Simulation summary

AlZr2 [I4/mcm], under biaxial strain of +1.6% in the (001) plane | TPSS | mean density of states in a window of roughly ±0.2 eV centred on EF: 1.062 states/eV per atom
MoW5N6 [P-6m2], under an applied pressure of 10 GPa | DFT-LDA | mean atomic volume: 9.7 Å3/atom
ZrPtS4 [P2/m] | PET-OMat-S (machine-learned potential) (remark: doubtful: it includes the strain energy of another functional's geometry) | ΔHf: -0.86 eV atom⁻¹
Ni2Pd [Immm] | vdW-DF2 | magnetization M: 0.57 μB per atom
CsCl-type ruthenium monosilicide [Pm-3m] | RPBE | ν (Hill average): 0.319 | longitudinal sound speed in the polycrystalline material: 6.789 km/s | transverse elastic wave velocity in the polycrystal: 3.504 km/s | Debye temperature ΘD from the average sound velocity: 499.1 K
Mn5Sr2Ba3O14 [P-3m1] | DFT (r2SCAN) | highest spin moment of any atom: 3.370 μ_B
ZnPbSSe [Pmm2] | DFT (PBE) | calculated minimum vertical band gap: 1.424 eV
ordered AlP0.5As0.5 [Ima2] | DFT (PBEsol) | orientationally averaged effective hole mass (harmonic average): 0.294 mₑ | ΔE vs. R3m order: -0.757 meV/atom
Cs2BiPO4 [C2] | PBE+U (remark: doubtful) | orientationally averaged effective hole mass (harmonic average): 3.592 mₑ
Sn2Si4C5Ge [P3m1] | PET-OMat-S (machine-learned potential) | modulus of rigidity (Hill average): 78.93 GPa | E_Hill: 198.8 GPa | stiffness matrix element C11: 244.8 GPa | stiffness matrix element C12: 75.66 GPa | stiffness matrix element C13: 76.62 GPa | stiffness matrix element C33: 296.1 GPa
kalsilite AlKSiO4 [P31c], under biaxial strain of -2% in the (0001) plane | DFT (PBEsol) | unit-cell edge length a: 5.054 Å | lattice parameter c: 8.862 Å | density ρ: 2.679 g/cm3 | ⟨dNN⟩: 1.823 Å | shortest bond length from Al to its first coordination sphere: 1.743 Å | longest Al–X distance (X = first-shell neighbor): 1.746 Å [measured: unstrained AlKSiO4 (P31c kalsilite): a = 5.167, c = 8.725 Å (single crystal, 298 K, single-crystal XRD); unstrained AlKSiO4 (phase not stated): density 2.5 g/cm³]
CrRhCd3O6 [R-3c] | PBE+U | mean atomic volume: 13.6 Å3/atom
PtCr3 [P63/mmc] | SevenNet-l3i5 (machine-learned potential) (remark: without LO-TO splitting) | highest phonon wavenumber at q = 0 (without LO–TO splitting): 303 cm^-1
chalcopyrite copper aluminium ditelluride, uniaxially strained by +1.2% along [110] | revTPSS | calculated minimum vertical band gap: 1.208 eV [measured: unstrained CuAlTe2 (chalcopyrite, I-42d): band gap 2.06 eV (300 K)]
orthorhombic nickel monogermanide, uniaxially strained by +1.6% along [100] | DFT-LDA | mean density of states in a window of roughly ±0.2 eV centred on EF: 0.306 states/eV per atom
ordered Ge0.25Si0.75O2 [C2/m], under biaxial strain of -0.5% in the (100) plane | HSE06@PBE | calculated minimum vertical band gap: 5.649 eV
Ag3LaSi2 [P6/mmm] | PET-OMAD-S (machine-learned potential) | modulus of rigidity (Hill average): 23.89 GPa | E_Hill: 65.99 GPa | stiffness matrix element C11: 116.6 GPa | stiffness matrix element C12: 80.48 GPa | stiffness matrix element C13: 71.51 GPa | stiffness matrix element C33: 158.5 GPa
manganese(IV) oxide [Fd-3m] | LDA+U | magnetization M: 1.00 μB per atom
Sn3Hf3P5N3 [P-6] | MACE-MPA-0 (machine-learned potential) | mean atomic volume: 24.2 Å3/atom
hcp zirconium, uniaxially strained by +1% along [11-20] | EAM (force field) | lowest Γ-point phonon frequency excluding acoustic modes (imaginary reported as negative): 86.67 cm^-1
scandium sesquioxide [Fdd2] | r2SCAN+D3(BJ)-ATM | mean atomic volume: 11.0 Å3/atom [measured: Sc2O3 (Ia-3): volume 11.92 Å³/atom (diffraction)]
MnSr2O3Cl [P4/nmm], AFM stacking of FM (100) layers | DFT-LDA | highest spin moment of any atom: 3.331 μ_B | total energy relative to the ferromagnetically initialized calculation: 8.28 meV per Mn atom
HfWN2 [P-6m2] | DFT (r2SCAN) | mean atomic volume: 11.0 Å3/atom
TiGeO4 [P-421m], under biaxial strain of -2.25% in the (001) plane | CHGNet 0.3.0+D3(BJ) (machine-learned potential) | elastic strain energy: 10.27 meV/atom | direction-averaged in-plane stress σip (positive for tension): -7.624 GPa